| formula | space group | system | functional | volume [Å³ per atom] | expt. |
|---|---|---|---|---|---|
| triclinic Zr₂CrWTa₄C₈ | P1̄ | biaxial ε∥ = -3%, (001) plane | HSE06 | 10.7 | - |
| triclinic Al₅Ga₃P₄As₄ | P1 | - | GFN1-xTB (tight binding) | 17.7 | - |
| tetragonal ZrIr | P4/mmm | - | r²SCAN | 17.7 | ZrIr (Pm-3m): volume = 18.26 Å³/atom (diffraction) |
| tetragonal Nb₃B₂ | P4/mbm | - | GGA-PBEsol | 12.4 | - |
| tetragonal SrZn₃Ga | I4mm | biaxial ε∥ = +1.5%, (110) plane | PET-OMAD-S (machine-learned potential) | 19.9 | - |
| In2Ga3AlAs6 | P2 | - | PET-OMat-S (machine-learned potential) | 25.6 | - |
| monoclinic GaFeTa₂O₈ | Cm | - | MACE-MPA-0 (machine-learned potential) | 13.1 | - |
| rhombohedral nickel | R3̄m | - | vdW-DF-cx | 10.5 | Ni (Fm-3m): volume = 10.94 Å³/atom (293 K, diffraction) |
| monoclinic Si₅Ge₃Sn₂ | Cm | -0.75% uniaxial strain parallel to [001] | GFN1-xTB (tight binding) | 24.1 | - |
| UCuP2 | P4/nmm | - | SevenNet-0 (machine-learned potential) | 16.5 | - |
| trigonal Ge₃SeTe₂ | P3̄m1 | - | GGA-PBEsol | 24.2 | - |
| triclinic C₂₀H₁₇ClN₂O₄ | P1 | under 1.5 GPa | PET-OMat-S+D3(BJ) (machine-learned potential) | 9.0 | C20H17ClN2O4 (P1) at ambient pressure: volume = 10.29 Å³/atom (296 K, diffraction) |